crystal	symmetry	case	functional	remark	result	experiment
Ti2Si3C5	R3m	+2.4% biaxial strain in the (0001) plane, other dimensions held	GGA-PBEsol	-	mean electron mass 0.73 m_e	-
BCT-ZnO	-	+3% (001) biaxial strain	revPBE+D3(BJ)	-	lowest optical phonon at the zone centre (negative if imaginary) 48.82 cm⁻¹	-
monoclinic K2 O3 Pb1 Sn1	#5	+2% (001) biaxial strain	PBE+D3(BJ)	-	volume 22 Å³/atom	-
trigonal Al1 Ga1 In1 N3	#156	-	PET-MAD-S 1.6 (machine-learned potential)	-	bulk modulus 177 GPa	-
CdZnPbO4	Pmma	-	r²SCAN	-	elastic Debye temperature 332.6 K	-
CdMn3Te4	R3m	-	GGA-PBE	-	volume 33 Å³/atom	-
rocksalt VC	#225	-	LDA	-	elastic constant C44 214.4 GPa; Poisson's ratio (Hill average) 0.216; longitudinal speed of sound in a polycrystal 10.53 km/s; transverse speed of sound in a polycrystal 6.340 km/s; elastic Debye temperature 1021 K	Poisson's ratio 0.22 (298 K)
rhombohedral In1 O6 Tl1 V2	#146	-	GGA-PBEsol	doubtful	lattice constant a 5.873 Å	-
monoclinic Al1 Ga1 In2 N4	#6	ε_[010] = +1%, uniaxial	LDA	-	mean electron mass 0.13 m_e	-
trigonal Hf2 Mo3 N6 W1	#156	ε_[0001] = +1.6%, uniaxial	PET-OMAD-S (machine-learned potential)	-	volume 10 Å³/atom	-
trigonal Ge2 Pb1 Si1	#156	-3% (11-20) biaxial strain	GGA-PBEsol	-	density of states within about 0.2 eV of the Fermi level 0.175 states/eV per atom; energy relative to the unstrained cell 14.29 meV/atom; mean in-plane stress, positive in tension -2.981 GPa	-
tetragonal Mn1 O6 Sr2 Te1	#87	-	r²SCAN	not the ground state	net moment 0.5 μB/atom	-
rhombohedral Bi2 K1 Na1 O6	#146	-	SevenNet-0 (machine-learned potential)	-	lowest optical phonon at the zone centre (negative if imaginary) 90.55 cm⁻¹	-
CdHgZn2S4	P3m1	-2% biaxial strain in the (0001) plane	r²SCAN	-	energy relative to the unstrained cell 6.566 meV/atom; mean in-plane stress, positive in tension -2.264 GPa	-
cubic spinel CuRh2O4	-	+1% (001) biaxial strain	revPBE	-	largest spin moment on one atom 0.001 μB	unstrained CuRh2O4 (tetragonally distorted spinel, I41/amd): ordered moment 0.56 μB (powder, for Cu, 4 K, neutron scattering)
tetragonal Ca1 P2 Ru2	#139	-	GGA-PBEsol	-	volume 16 Å³/atom	-
KGdSn2O6	P4/mmm	-	MACE-MPA-0 (machine-learned potential)	-	lowest optical phonon at the zone centre (negative if imaginary) -98.30 cm⁻¹	-
trigonal Cd6 S3 Se1 Te2	#156	+3% (0001) biaxial strain	PET-MAD-S 1.6 (machine-learned potential)	-	volume 30 Å³/atom	-
WC-type NbN	#187	-	GGA-PBEsol	doubtful: it includes the strain energy of another functional's geometry	energy of formation -1.4 eV/atom	NbN (phase not stated): formation enthalpy -237.7 kJ/mol, or -1.232 eV/atom (298 K)
monoclinic Hf1 O5 W1	#6	-	GGA-PBE	-	volume 14 Å³/atom	-
orthorhombic ordered PbS0.2Se0.8	#71	-	GGA-PBEsol	-	energy of formation -0.5 eV/atom	-
cubic Sn1 Te1	#225	cell parameters taken from GeTe	GGA-PBEsol	-	mean distance to the nearest neighbour 2.955 Å; mean distance from the Sn site to its 6 nearest neighbours 2.955 Å	-
1T-HfS2	#164	-2% (0001) biaxial strain	GW (G0W0@PBE)	-	calculated smallest direct gap 2.606 eV	-
trigonal C1 Ge3	#156	-	PET-MAD-S 1.6 (machine-learned potential)	-	volume 17 Å³/atom	-
zincblende SiC	-	ε_[110] = -0.75%, uniaxial	GFN1-xTB (tight binding)	-	volume 11 Å³/atom	unstrained SiC (F-43m): volume 10.35 Å³/atom (diffraction)
orthorhombic ordered Sn0.5Ge0.5O2	#65	+1.8% shear deformation between [001] and [010]	rigid-ion Morse (force field)	without LO-TO splitting	top optical phonon 918 cm-1	-
rhombohedral Al1 Cu1 Te2	#160	-	GGA-PBEsol	-	volume 27 Å³/atom	-
CaFe2ZrO6	R32	-	rigid-ion Morse (force field)	without LO-TO splitting	top optical phonon 861 cm-1	-
trigonal S7 Se1 Sn3 Ti1	#156	-	PET-OMat-S+D3(BJ) (machine-learned potential)	-	volume 22 Å³/atom	-
half-Heusler YPtBi	-	ε_[001] = -0.8%, uniaxial	MACE-MPA-0+D3(BJ) (machine-learned potential)	-	volume 24 Å³/atom	-
orthorhombic Al3 As3 In1 Sb1	#46	-	GGA-PBEsol	-	density 4.388 g/cm³; mean distance to the nearest neighbour 2.514 Å; lattice constant a 8.346 Å; lattice constant b 8.334 Å; lattice constant c 11.80 Å; mean distance from the In site to its 4 nearest neighbours 2.654 Å	-
LiAlO2	R3m	-	GGA-PBEsol	-	calculated band gap 5.5 eV	-